When AlGaO3 in R-3c is calculated with PW91 (remark: doubtful: it includes the strain energy of another functional's geometry), the E_form is -2.30 eV/atom.
When ReMg4N4 in P-43m is calculated with MACE-MPA-0 (machine-learned potential), the E_form is -0.12 eV/atom.
We ran GGA-PBE on 10H-ZnS (started as P63mc (form 1)) (remark: doubtful: it includes the strain energy of another functional's geometry) and found that its E_form is -0.81 eV/atom. Experimentally, ZnS (F-43m) has a formation enthalpy of -205.98 kJ/mol (298 K, more stable of two crystalline forms).
When CdSn2As2 in R-3m is calculated with PET-MAD-S 1.6 (machine-learned potential), the E_form is -0.08 eV/atom.
We ran rSCAN on HfCl3 in P-31m (remark: doubtful: it includes the strain energy of another functional's geometry) and found that its E_form is -1.89 eV/atom. When HfCl3 (phase not stated) is measured, the formation enthalpy is -778 kJ/mol.
When D03 GaFe3 (spins ferromagnetic) is calculated with revPBE, the E_form is -0.08 eV/atom.
We ran PET-OMat-S (machine-learned potential) on NiIrRu in P3m1 and found that its E_form is 0.07 eV/atom.
We ran LAK on TaSiC2 in P63mc (remark: doubtful: it includes the strain energy of another functional's geometry) and found that its E_form is 0.04 eV/atom.
We ran MACE-MPA-0 (machine-learned potential) on Li2BaS2 in P-3m1 and found that its E_form is -1.59 eV/atom.
We ran PET-OMat-S+D3(BJ) (machine-learned potential) on Sn3S2Se4 in C2/m (C2/m order with 56% unlike pairs) and found that its E_form is -0.43 eV/atom.
When Ga3Co in P42/mnm is calculated with GGA-PBE, the E_form is -0.26 eV/atom. When it is measured, the formation enthalpy is -117.6 kJ/mol (powder, 298 K, direct synthesis calorimetry).
We ran SevenNet-0+D3(BJ) (machine-learned potential) on ordered ScI1.5Br1.5 in R3 and found that its E_form is -1.82 eV/atom.